Calculated properties

AM05 run on TlVO3(010) in Pbcm, 21.9-Å-thick slab finished: ionization energy = 6.71 eV
r²SCAN run on Mg2Sc in P63/mmc, Cd substituting for Mg, 1 in 16 finished: substitution energy = -0.32 eV
HSE06@PBE run on SnS2(001) in Fd-3m, 10.5-Å-thick slab finished: ionization energy = 6.65 eV; vs measured: SnS2 (2H polytype, hexagonal layered, P-3m1): ionisation energy = 6.44 eV (single crystal, (001) face, 300 K, XPS valence band and secondary electron cut-off)
r²SCAN run on SiGe in P63mc finished: lattice constant a = 3.915 Å, lattice constant c = 12.86 Å, density = 3.918 g/cm³, mean distance to the nearest neighbour = 2.394 Å, shortest distance between two atoms other than H = 2.382 Å
PBE+D3(BJ) run on WMoS2Te2 in Cm, sheet, 1 layer finished: formation energy = -0.41 eV per atom
r²SCAN run on Pd2PtNi3Ge2Si in Pm (remark: doubtful: it includes the strain energy of another functional's geometry) finished: formation energy = -0.45 eV per atom
MS2 run on scheelite-type RbTcO4 in I41/a, (001) surface, 13.1 Å film finished: electron affinity = 3.87 eV
LDA+U run on TiO2-II(001) in Pbcn, 7.3-Å-thick slab finished: electron affinity = 4.28 eV; vs measured: TiO2 (rutile, P42/mnm): electron affinity = 4 eV
MS2 run on Li2NiW2O8 in P-1, neutral tungsten vacancy (VW), 26 atoms per supercell finished: calculated gap between filled and empty levels = 0.684 eV
SevenNet-0+D3(BJ) (machine-learned potential) run on GeSi2N4 in Cc, indium at the germanium position (InGe), 1/4 substitution finished: substitution energy = 2.57 eV
SevenNet-l3i5 (machine-learned potential) run on α-MnS in Fm-3m, (001) surface, 5.1 Å film (remark: not the ground state) finished: surface energy = 0.20 J/m²
PET-OMAD-S (machine-learned potential) run on Zn3CdTe4 in P-43m finished: volume = 29.5 Å³ per atom
r2SCAN+D3(BJ) run on TiMoS4 in P-6m2, Sb substituting for Ti, 1 in 4 finished: lattice constant a = 3.277 Å, lattice constant c = 12.18 Å, mean distance from the doped site to its 6 nearest neighbours = 2.547 Å, change in volume per atom = 2.422 %
LDA run on GaAlN2 in P3m1, (11-20) surface, 6.3 Å film finished: calculated smallest direct gap = 2.199 eV
PBEsol+D3(BJ) run on LiNH2O3 in P21/c, nanosheet, 2-layer slab finished: ionization energy = 5.63 eV
PBEsol run on Ni3Sb4 in C2/m, (001) surface, 10.4 Å film finished: density of states within about 0.2 eV of the Fermi level = 0.444 states/eV per atom